Simulation summary

Crystal & Space group & Case & Theory & Remark & Result & measured \\
\hline
Na9Cd2Ag16 & Cmmm & close pair & PET-MAD-S 1.6 (machine-learned potential) & - & pairwise interaction energy ΔE_int (positive = repulsive) 0.041 eV & - \\
Al2CS(11-20) slab & R3m & 5.2 Å film & DFT (r2SCAN) & - & calculated E_gap 0.3 eV & - \\
HfSnPt2S8 & - & sheet & DFT (PBE) & - & calculated E_gap 1.0 eV & - \\
NiAs-type palladium monoantimonide & - & - & DFT (PBE) & - & ΔHf -0.4 eV/atom & - \\
beta-disilver telluride & P21/c & - & DFT (PBE) & - & lattice constant a 8.016 Å; unit-cell edge length b 4.530 Å; lattice constant c 9.125 Å; ρ 8.105 g/cm^3; average nearest-neighbor distance ⟨dNN⟩ 2.880 Å; lattice angle β of the conventional cell 121.9 deg & a = 8.162, b = 4.467, c = 8.973 Å (monoclinic beta phase, P21/c setting, on the paper's own axes), density = 8.35 g/cm³ (hessite, orthorhombic, calculated from X-ray cell) \\
Sn2GeSe6 & C2/m & two-dimensional crystal, 1 layer & PBE+D3(BJ) & - & average electron effective mass 0.32 m_0 & - \\
Hf3CN2 & P-3m1 & - & DFT (PBE) & - & N(E) within ~0.2 eV of EF 0.268 states/eV per atom; Voigt–Reuss–Hill shear modulus 175.2 GPa; polycrystalline Young's modulus (Hill) 426.8 GPa; c11 480.6 GPa; c12 131.3 GPa; c13 148.0 GPa & - \\
BaSrBi4O8 & - & two-dimensional crystal & DFT (PBE) & - & average nearest-neighbor distance ⟨dNN⟩ 2.156 Å; thickness t measured between outermost atomic centres 6.559 Å; lattice constant a 4.407 Å; unit-cell edge length b 6.822 Å; mean nearest-neighbour (NN) distance of strontium for a coordination number of 7 2.694 Å; mean nearest-neighbour (NN) distance of barium for a coordination number of 7 2.783 Å & - \\
ScZnAlO4 & R3m & - & DFT (r2SCAN) & - & calculated E_gap 3.8 eV & - \\
TaNbN & P3m1 & Nb_Ta× defect, 27-atom cell, from the pure elements & RPBE & doubtful: it includes the strain energy of another functional's geometry & formation energy 0.0 eV & - \\
RuNi & R-3m & - & DFT (r2SCAN) & - & lattice constant a 2.601 Å; lattice constant c 12.50 Å; ρ 10.87 g/cm^3; average nearest-neighbor distance ⟨dNN⟩ 2.568 Å; minimum nearest-neighbour distance 2.568 Å & - \\
MgCdTe2 & P3m1 & (11-20) surface, 6.9 Å film & DFT (PBEsol) & - & E_surf 0.3 J/m² & - \\